{"compound": "Cs2CaSnCl6 (cesium calcium tin chloride)", "space_group": "Fm-3m", "method": "G0W0@r2SCAN, before the exciton", "calculated band gap by G0W0, before the exciton [eV]": 5.81}
{"compound": "La2NiAu intermetallic", "space_group": "Pmma", "method": "DFT (r2SCAN)", "shear modulus [GPa]": 15, "Young's modulus [GPa]": 43}
{"compound": "chalcopyrite CuGaS2", "space_group": "I-42d", "method": "r2SCAN+rVV10", "formation energy [eV/atom]": -0.7}
{"compound": "Y5Pt2Bi intermetallic", "space_group": "I4/mcm", "method": "DFT (r2SCAN)", "formation energy [eV/atom]": -1.0}
{"compound": "K2Cu3F11", "space_group": "Immm", "method": "DFT (r2SCAN)", "energy above competing phases [meV/atom]": 7}
{"compound": "Bi1 Hf1 K1 O6 Pt1", "space_group": "R3", "method": "r2SCAN+rVV10", "density [g/cm³]": 9.08, "energy above competing phases [meV/atom]": 43, "cohesive energy [eV/atom]": 5.31}
{"compound": "Na6Cd2S5 (sodium cadmium sulfide)", "space_group": "Imm2", "method": "GW (G0W0@r2SCAN)", "calculated band gap [eV]": 3.7}
{"compound": "RbBi2F7 (rubidium bismuth fluoride)", "space_group": "Cmmm", "method": "DFT (r2SCAN)", "calculated least direct gap [eV]": 4.29}
{"compound": "NiCoO3 (nickel cobalt oxide)", "space_group": "R-3m", "method": "DFT (r2SCAN)", "formation energy [eV/atom]": -1.0}
{"compound": "Ac2 As1 Rb1 S2", "space_group": "P-3m1", "method": "r2SCAN+rVV10", "remark": "the crystal is unstable", "energy to give off solid S [eV per S atom]": 3.71}
{"compound": "Pt3Cu6Zn9P2 (platinum copper zinc phosphide)", "space_group": "Amm2", "method": "DFT (r2SCAN)", "bulk modulus [GPa]": 126}
{"compound": "Ba2SnTe3 (barium tin telluride)", "space_group": "P-3m1", "method": "r2SCAN+rVV10", "formation energy [eV/atom]": -1.4}
{"compound": "RbFe2S3", "space_group": "Cmcm", "method": "hybrid DFT (HSE06)", "calculated band gap [eV]": 2.4}
{"compound": "As2 Cu4 P6 Si1", "space_group": "P-1", "method": "r2SCANh", "volume [Å³/atom]": 17}
{"compound": "Al1 C2 Li1 N4", "space_group": "Pbcn", "method": "DFT (r2SCAN)", "magnetic moment [μB/atom]": 0.0}
{"compound": "ZnWO4 (zinc tungsten oxide)", "space_group": "P2/c", "method": "r2SCANh", "magnetic moment [μB/atom]": 0.0}
{"compound": "KIn2NbS4 (potassium indium niobium sulfide)", "space_group": "I-42m", "method": "G0W0 with the Bethe-Salpeter equation (from r2SCAN)", "energy of the lowest direct exciton by G0W0 and the Bethe-Salpeter equation [eV]": 2.65, "calculated binding energy of the exciton that the optical gap counts [eV]": 0.31}
{"compound": "Nd2O3 (neodymium oxide)", "space_group": "P4/mbm", "method": "DFT (r2SCAN)", "volume [Å³/atom]": 14, "experimental value": "Nd2O3 (P321): volume 15.35 Å³/atom (diffraction)"}
{"compound": "UNiAs2 (uranium nickel arsenide)", "space_group": "P4/nmm", "method": "DFT (r2SCAN)", "magnetic moment [μB/atom]": 0.0}
{"compound": "CaNiAs (calcium nickel arsenide)", "space_group": "P63/mmc", "method": "DFT (r2SCAN)", "density [g/cm³]": 4.98, "energy above competing phases [meV/atom]": -17, "cohesive energy [eV/atom]": 4.11, "states at Fermi level [per eV per atom]": 0.63}
{"compound": "Hf2Al3 intermetallic", "space_group": "Fdd2", "method": "DFT (r2SCAN)", "magnetic moment [μB/atom]": 0.0}
{"compound": "Cs2PbPdCl6 (cesium lead palladium chloride)", "space_group": "Fm-3m", "method": "r2SCANh", "magnetic moment [μB/atom]": 0.0}
{"compound": "H4 Mn1 N2", "space_group": "Ibam", "method": "r2SCAN+rVV10", "largest atomic moment [μB]": 3.74, "magnetisation [T]": 0.00, "lead of parallel spins over the best other order [meV per magnetic atom]": -300}
{"compound": "Ni2PdCl6 (nickel palladium chloride)", "space_group": "P21/m", "method": "r2SCAN+rVV10", "calculated band gap [eV]": 1.3}